Simulation summary

- Mn2Fe2HfZrSi4 (space group C222): GGA-PBEsol density of states within about 0.4 eV of the Fermi energy 0.687 states/eV per atom, spin polarization near the Fermi level -34.09 %, maximum site-projected spin moment 1.927 μB
- Pd₃Ag (space group #221): optB88-vdW (remark: without LO-TO splitting) top zone-centre optical mode 205 cm^-1
- Cd₂InPN₄ (space group #31): r2SCAN meta-GGA (remark: doubtful) total (electronic + ionic) dielectric constant 12
- YRh2NiB (space group P4/mmm), +1% uniaxial strain along [100]: HSE06 hybrid DFT computed bandgap 0.0 eV
- InAl₃N₄ (space group #156), uniaxial strain ε = +1% along [0001]: r2SCAN meta-GGA mean transverse normal strain -0.217 %
- delafossite ScCuO₂ (space group #166), (112̄0) in-plane biaxial strain of +1.5%: GGA-PBEsol average volume per atom 13 A^3/atom [experiment: unstrained ScCuO2 (R-3m): volume = 12.75 Å³/atom (diffraction)]
- Ti₄PtAg (space group #123): PBEsol+DMFT maximum PM-phase persistent d-shell moment 0.090 μB, maximum instantaneous local moment of a d shell 1.677 μB, mass enhancement m*/m 1.150
- BaCa₂SeO₆ (space group #148), (0001) in-plane biaxial strain of -1%: PBE0 computed bandgap 5.5 eV